DFT results

Formula & Symmetry & Case & Method & Remark & Result & experimental value \\
\hline
BaZnIn$_3$ & I4mm & - & r2SCAN+SOC & - & volume 27.4 Å³ per atom & - \\
ordered In$_{0.6}$Al$_{0.4}$As$_{0.2}$Sb$_{0.8}$ & R3m & - & DFT (PBEsol) & - & lowest optical phonon at the zone centre (negative if imaginary) 27.06 cm⁻¹ & - \\
MoPt3Zn2 & P4/mmm & - & PET-OMat-S (machine-learned potential) & - & elastic constant C44 81.51 GPa; Poisson's ratio (Hill average) 0.326; longitudinal speed of sound in a polycrystal 4.412 km/s; transverse speed of sound in a polycrystal 2.243 km/s; elastic Debye temperature 304.1 K & - \\
ordered Ba$_{0.5}$Sr$_{0.5}$Te & P4/mmm & -2% strain applied along the [001] axis & WC & - & volume 38.5 Å³ per atom & - \\
TeSe$_3$O$_8$ & Pm & - & SCAN+rVV10 & - & hole mass (harmonic mean over directions) 1.837 m_e & - \\
IrRhZnAl & F$\bar{4}$3m & -0.8% (110) biaxial strain & DFT (r2SCAN) & - & density 12.19 g/cm³; mean distance to the nearest neighbour 2.565 Å; shortest distance from Al to its first shell of neighbours 2.564 Å; longest distance from Al to its first shell of neighbours 2.592 Å; strain normal to the (110) plane 0.590 % & - \\
PrHI$_2$ & P6$_3$/mmc & - & SCAN+rVV10 & doubtful & calculated band gap 0.00 eV & - \\
ordered K$_{0.25}$Rb$_{0.75}$ClF & Amm2 & [001], [100] shear strain component = +1.8% & hybrid DFT (HSE06) & - & calculated smallest direct gap 4.772 eV; energy relative to the unstrained cell 0.072 meV/atom; shear stress 0.050 GPa & - \\
anti-ReO3 copper nitride & - & -1.5% strain applied along the [111] axis & MACE-MPA-0 (machine-learned potential) & without LO-TO splitting & highest zone-center phonon 596 cm⁻¹ & Cu3N (cubic anti-ReO3, Pm-3m): highest zone-centre phonon = 629.1 cm⁻¹ (film, FTIR reflectivity and transmissivity) \\
ZrIr$_2$Ni & P4/mmm & - & DFT (PBEsol) & - & elastic constant C13 202.7 GPa; elastic constant C33 368.8 GPa; elastic constant C44 159.8 GPa; Drude plasma energy (mean over directions) 5.390 eV; Drude plasma energy (in the basal plane) 5.747 eV; Drude plasma energy (along c) 4.595 eV & - \\
ordered In$_{0.25}$Ga$_{0.75}$P$_{0.75}$Sb$_{0.25}$ & R3m & -0.5% (0001) biaxial strain & r2SCAN+SOC & - & calculated band gap 0.00 eV & - \\
Cu$_2$ZnSnO$_4$ & C2/m & - & DFT (PBEsol) & - & volume 12.4 Å³ per atom & - \\
ordered Cd$_{0.8}$Hg$_{0.2}$Se$_{0.2}$Te$_{0.8}$ & R3m & - & PET-OMat-S (machine-learned potential) & - & lowest optical phonon at the zone centre (negative if imaginary) 18.87 cm⁻¹ & - \\
YMgLa2 & Fm-3m & - & hybrid DFT (HSE06) & - & lowest optical phonon at the zone centre (negative if imaginary) 88.03 cm⁻¹ & - \\
NiAg2Si & I4/mmm & - & DFT (r2SCAN) & - & volume 14.4 Å³ per atom & - \\
CoAl$_2$Cu & P4/mmm & - & v2-sregTM & - & density of states within about 0.4 eV of the Fermi level 0.316 states/eV per atom; spin polarisation near the Fermi level 2.49 %; largest spin moment on one atom 0.672 μB & - \\
MoTaAlC & P6$_3$mc & - & DFT (PBEsol) & - & calculated band gap 0.00 eV & - \\
ZnCdHg2S4 & I-4 & - & CAM-B3LYP & - & volume 24.3 Å³ per atom & - \\
double perovskite Ba$_2$LuSbO$_6$ & - & - & hybrid DFT (HSE06) & - & calculated band gap 5.41 eV & - \\
Al$_5$N$_3$P$_2$ & R3m & - & PET-MAD-S 1.6 (machine-learned potential) & - & bulk modulus 135 GPa & - \\
Y$_2$HfO$_3$ & I4/mmm & - & MACE-MPA-0 (machine-learned potential) & - & elastic constant C44 40.66 GPa; Poisson's ratio (Hill average) 0.373 & - \\
HgZn4S2Te3 & R3m & - & MACE-MPA-0 (machine-learned potential) & - & volume 27.1 Å³ per atom & - \\
cesium tin chloride & I4/mcm & - & rSCAN & - & hole mass (harmonic mean over directions) 0.142 m_e & - \\
Pd$_3$Cu & P6$_3$/mmc & - & PET-MAD-S 1.6 (machine-learned potential) & - & volume 14.2 Å³ per atom & - \\
wurtzite beryllium sulfide & - & - & DFT (PBEsol) & - & highest zone-centre vibration of the computed cell 610.2 cm⁻¹ & - \\
MnPd$_5$ & P4/mmm & - & DFT (r2SCAN) & not the ground state & formation energy -0.19 eV per atom & - \\
HfTi$_2$SiC$_4$ & P3m1 & - & PET-OMat-S+D3(BJ) (machine-learned potential) & - & formation energy -0.15 eV per atom & - \\
CaZrNb$_2$B$_8$ & Immm & - & BEEF-vdW & - & volume 10.0 Å³ per atom & - \\
Al2AsBi & I-42d & - & DFT (r2SCAN) & - & lattice constant a 6.023 Å; lattice constant c 11.95 Å; density 5.174 g/cm³; mean distance to the nearest neighbour 2.546 Å & - \\
WVCSi & Pmm2 & - & PBEsol+DMFT & - & largest lasting moment of a d shell in the paramagnet 0.215 μB; largest instantaneous moment of a d shell 1.817 μB; mass enhancement of the quasiparticles 1.156 & - \\
NbZrTa2Si2 & I4mm & - & rVV10 & - & volume 17.9 Å³ per atom & - \\
YSc$_5$C$_4$ & C2/m & - & DFT (PBEsol) & - & density of states within about 0.4 eV of the Fermi level 0.498 states/eV per atom; shear modulus (Hill average) 37.72 GPa; Young's modulus (Hill average) 95.44 GPa; highest zone-centre vibration of the computed cell 608.8 cm⁻¹; energy of mixing from Y3C2 and Sc3C2 in the P-3m1 structure 33.13 meV/atom; Poisson's ratio (Hill average) 0.265 & - \\